According to HSE06, the (101) face of scheelite YLF (9.3 Å slab) (remark: doubtful: the cell's symmetry or starting geometry may have kept it from a lower structure) has a calculated energy band gap of 8.37 eV. As measured, bulk LiYF4 (scheelite, I41/a) has a band gap of 10.3 eV (single crystal).
At the HSEsol+SOC level, MgCd2Y3Au2Ag in Amm2 shows a calculated energy band gap of 0.00 eV.
At the HSE06 level, the (001) face of Y3Co in Pnma (9.3 Å slab) shows a calculated energy band gap of 0.00 eV. In the lab, bulk Y3Co (Pnma) shows a band gap of 0 eV (a metal, no gap).
According to PBEsol, the (100) face of Fe2MnGeN in I4/mcm (5.1 Å slab) (remark: not the ground state) has a calculated energy band gap of 0.00 eV.
According to HSE06, ordered MgYRh2Sn0.5Si1.5 in Cm has a calculated energy band gap of 0.00 eV.
At the LDA level, Y2CBrCl in P1 shows a calculated energy band gap of 0.80 eV.
At the HSE06 level, the (100) face of Au4Sn2Bi3 in C2/m (11.8 Å slab) shows a calculated energy band gap of 0.00 eV.
According to HSE06, ordered AmAs0.5P0.5 in P4/mmm has a calculated energy band gap of 0.00 eV.
According to B1WC, CuAsO2 in C2 has a calculated energy band gap of 3.22 eV.
According to HISS, the (10-10) face of CdSnS2 in P63mc (14.1 Å slab) (remark: doubtful: the cells may differ in a second way, such as a distortion that only some of them made, so their differences needn't come from the stated change) has a calculated energy band gap of 1.98 eV.
According to HSE06, a (001) surface slab of NiCu3 (~13 Å slab cut parallel to {10-10} of the hexagonal parent structure, with In occupying the outermost Cu sites) has a calculated energy band gap of 0.00 eV.
According to mBEEF, Ca2AlF8 in C2/m has a calculated energy band gap of 0.00 eV.
At the HSE06 level, Cu2AlFeS4 in I-4 (remark: doubtful) shows a calculated energy band gap of 1.09 eV.
At the HSEsol level, copper molybdate-III (remark: not the ground state) shows a calculated energy band gap of 2.46 eV.
According to r²SCAN+rVV10, the (001) face of Gd2S3-type yttrium oxide (19.2 Å slab) has a calculated energy band gap of 2.66 eV. In experiments on bulk Y2O3 (Ia-3), the band gap is 5.5 eV.
At the HSE06 level, a (11-20) surface slab of Ba2MgAu6Al (around 10 Å in thickness, indices relative to the ordered structure's axes, outermost Au exchanged for Cu) shows a calculated energy band gap of 0.00 eV.
At the HSE12s level, the (010) face of CsH2N in P21/m (10.4 Å slab) shows a calculated energy band gap of 2.83 eV.
According to HSE06, TiV3ZnAlC2 in Cm has a calculated energy band gap of 0.00 eV.
At the DD-r²SCANH level, SrAs2S4 in P1 shows a calculated energy band gap of 2.47 eV.
According to HSE06, Rh3Sn in Pm-3m has a calculated energy band gap of 0.00 eV.
At the AM05 level, Ti3VIn2 in Amm2 shows a calculated energy band gap of 0.00 eV.
At the MGGAC level, the (11-20) surface of TiAuAl in P63/mmc (8.8 Å film) shows a calculated energy band gap of 0.00 eV.
According to HSE06, ZnAlPS in R3m has a calculated energy band gap of 3.02 eV.
According to sX-LDA, scheelite-type ScVO4 in I41/a has a calculated energy band gap of 4.06 eV. Experiment gives ScVO4 (I41/amd) an optical gap of 3.49 eV (77 K, lowest band of the luminescence excitation spectrum).